We ran GAM on tetragonal Sr6CTeCl6 (space group P4/mmm) and found that its volume is 32.7 A^3/atom.
When unstrained Ta2O5 (Pmmm) is measured, the volume is 12.73 Å³/atom (diffraction). We ran DFT-r2SCAN on orthorhombic Ta2O5 (space group Pbam) (under uniaxial strain of -1% in the [100] direction) and found that its volume is 17.2 A^3/atom.
We ran DFT-r2SCAN on tetragonal Ga3PBi2 (space group P4/mmm) and found that its volume is 22.5 A^3/atom.
We ran vdW-DF-cx on hexagonal SiSn (space group P63mc) and found that its volume is 27.7 A^3/atom.
When RuRhCo (space group Pmm2) is calculated with DFT-r2SCAN, the volume is 13.0 A^3/atom.
When orthorhombic Ti2Pd2GaSb (space group Ama2) is calculated with DFT-PBEsol (remark: doubtful: it relaxed to a cell whose proportions differ from the given one's by over 8%), the volume is 18.2 A^3/atom.
We ran CHGNet 0.3.0 (machine-learned potential) on orthorhombic W3MoO12 (space group Pmm2) and found that its volume is 14.5 A^3/atom.
When rhombohedral CdHg2Zn2Se5 (space group R3m) is calculated with Stillinger-Weber (force field), the volume is 25.7 A^3/atom.
We ran DFT-r2SCAN on rhombohedral LiAl2TaO6 (space group R-3) and found that its volume is 10.1 A^3/atom.
When pyrochlore Bi2Sn2O7 (space group Fd-3m) (biaxially strained by +1% in the (110) plane) is calculated with DFT-PBEsol, the volume is 13.8 A^3/atom.
When monoclinic Cr3Pd7 (space group C2/m) (alternating spin-up and spin-down (010) planes) is calculated with DFT-r2SCAN, the volume is 14.8 A^3/atom.
When orthorhombic VFeAs2 (space group Pmc21) (parallel (FM) spin order) is calculated with DFT-r2SCAN (remark: doubtful), the volume is 14.8 A^3/atom.